Calculated properties

Q: What does HSE06 give for V2Al [Cmcm] (at 9 GPa)?
A: The electronic density of states near the Fermi level (within about 0.2 eV) is 0.533 states/eV per atom.

Task: estimate the rigid-ion Morse (force field) result for rhombohedral BaTiO3 [R3m, #160] (under an applied pressure of 16 GPa).
Answer: cell volume per atom 12 A^3/atom
In the lab, BaTiO3 (R3m) at ambient pressure shows a volume of 12.83 Å³/atom (diffraction).

Q: What does PET-OMAD-S (machine-learned potential) give for KRbNa2Cd2Te4 [C222]?
A: The Debye temperature from elastic constants is 124.2 K.

Q: What does GAM give for intermetallic CuSnBi [F-43m, #216] (under an applied pressure of 1.5 GPa)?
A: The cell volume per atom is 26 A^3/atom.

Task: estimate the HSE06 result for the barium titanium niobium oxide BaTiNb2O8 [P-3m1, #164] (uniaxial [11-20] strain of -3%).
Answer: calculated energy gap 4.5 eV

Q: What does HSE06 give for BaSr2Ca2Mg [I-4m2]?
A: The cell volume per atom is 48 A^3/atom.

Q: What does r2SCAN+D3(BJ)-ATM give for intermetallic TaNbCu3Al3 [P4mm, #99] (biaxial ε_∥ = -3%, (001) plane)?
A: The electronic density of states near the Fermi level (within about 0.2 eV) is 0.464 states/eV per atom, the strain energy per atom is 19.93 meV/atom and the mean in-plane stress σ_∥ (positive = tensile) is -7.960 GPa.

Q: What does optPBE-vdW give for the barium ruthenium fluoride BaRuF6 [R-3m, #166]?
A: The C44 is 11.91 GPa, the largest single-site spin moment (m_max) is 1.534 Bohr magnetons, the Poisson's ratio (Voigt–Reuss–Hill average) is 0.361, the longitudinal sound speed in the polycrystalline material is 4.003 km/s, the transverse acoustic velocity v_T in polycrystalline form is 1.869 km/s and the Debye temperature from elastic constants is 253.9 K.

Task: estimate the PET-OMat-S (machine-learned potential) result for the lutetium indium sulfide Lu2InS [R-3m, #166].
Answer: shear modulus (VRH average) 38.70 GPa, Hill-averaged Young's modulus 98.57 GPa, C11 124.1 GPa, C12 32.90 GPa, C13 56.86 GPa and C33 111.9 GPa

Q: What does PET-OMat-S (machine-learned potential) give for intermetallic Zr2Au4ZnAl [P-3m1, #164] (remark: without LO-TO splitting)?
A: The ω_max(Γ) is 260 cm^-1.

Task: estimate the r²SCAN result for S5 Se1 V3 [Cm, #8] (remark: doubtful: it includes the strain energy of another functional's geometry).
Answer: ΔE_f -1.0 eV per atom

Q: What does r²SCAN give for the yttrium thallium tin iodide YTlSnI6 [P312, #149]?
A: The lowest zone-center optical phonon frequency (negative if imaginary) is 12.33 cm^-1, the average electronic part of the relative permittivity is 4.707, the n_∞ (orientational average) is 2.170 and the optical birefringence (extraordinary minus ordinary) is -0.136.

Task: estimate the HSE06 result for Ge1 O5 Y2 [Cmc2_1, #36] (biaxial ε_∥ = +2%, (001) plane).
Answer: calculated energy gap 3.9 eV

Task: estimate the r²SCAN result for Ge2Bi2S5 [P-3m1].
Answer: average electron effective mass 0.23 m0

Task: estimate the LDA (VWN) result for intermetallic TaW [Cmmm, #65].
Answer: electronic density of states near the Fermi level (within about 0.2 eV) 0.734 states/eV per atom, average Fermi velocity 6.648 10⁵ m/s, polarization-averaged intraband plasma energy 7.873 eV and ⟨ρλ⟩ (orientational average) 6.454 10⁻¹⁶ Ω m²

Q: What does EAM (force field) give for intermetallic Ti2PtAl3 [Cmmm, #65] (remark: doubtful: it relaxed to a cell whose proportions differ from the given one's by over 8%)?
A: The cell volume per atom is 16 A^3/atom.

Task: estimate the HSE06 result for ordered ZnSn0.75Ge0.25N2 [P1, #1] (under an applied pressure of 15 GPa).
Answer: cell volume per atom 12 A^3/atom

Q: What does MACE-MPA-0 (machine-learned potential) give for the yttrium lutetium aluminum oxide Y2LuAlO [P4/mmm, #123]?
A: The cell volume per atom is 21 A^3/atom.

Task: estimate the r²SCAN result for Al3BN2As2 [Cm].
Answer: average distance from the Al site to its first coordination shell 1.971 angstrom

Task: estimate the MACE-MPA-0 (machine-learned potential) result for MgHg3Se3Te [P3m1].
Answer: lowest zone-center optical phonon frequency (negative if imaginary) 22.12 cm^-1

Q: What does PBEsol give for intermetallic Sm2ZnGa [P4/mmm, #123]?
A: The bulk modulus is 46 GPa.

Q: What does r²SCAN give for Ge1 O4 Sr2 [P2_1/m, #11]?
A: The cell parameter a is 5.731 angstrom, the lattice constant b is 5.859 angstrom, the c lattice constant is 6.950 angstrom, the calculated density is 4.703 g/cm³, the mean nearest-neighbour distance is 1.964 angstrom and the conventional unit cell angle β is 109.3 deg.

Task: estimate the PBEsol result for ZnAlSbS [R3m].
Answer: ΔE_f -0.4 eV per atom

Q: What does PBEsol give for Sc2InGa2N5 [I4mm]?
A: The cell volume per atom is 11 A^3/atom.

Q: What does MACE-MPA-0 (machine-learned potential) give for SrCoO2 [P3121]?
A: The cell volume per atom is 15 A^3/atom.

Q: What does r²SCAN give for ordered Hf1.5Zr0.5CN [P4mm, #99] (fixed Hf3TiC2N2 cell)?
A: The electronic density of states near the Fermi level (within about 0.2 eV) is 0.183 states/eV per atom.

Task: estimate the PBEsol result for the titanium platinum lead silicide Ti4Pt4PbSi3 [I-42m, #121].
Answer: lowest zone-center optical phonon frequency (negative if imaginary) 93.46 cm^-1

Task: estimate the rVV10 result for Te4Sb3AsCl4 [Cm].
Answer: minimum distance from Te to its nearest neighbors 2.761 angstrom and largest Te–ligand distance in the first coordination shell 3.053 angstrom

Q: What does PET-OMat-S+D3(BJ) (machine-learned potential) give for SrZnGeS4 [I-4]?
A: The shear modulus (VRH average) is 20.59 GPa, the Hill-averaged Young's modulus is 52.13 GPa, the C11 is 67.66 GPa, the C12 is 24.87 GPa, the C13 is 25.55 GPa and the C33 is 50.13 GPa.

Task: estimate the SevenNet-0 (machine-learned potential) result for Ba4C3F [Pm-3m].
Answer: ΔE_f 0.1 eV per atom

Q: What does DD-RSH-CAM give for Al1 As2 B1 [Pmm2, #25]?
A: The calculated E_g^dir is 0.881 eV.

Q: What does PBEsol give for Ti5Ir [Cmmm]?
A: The bulk modulus is 152 GPa.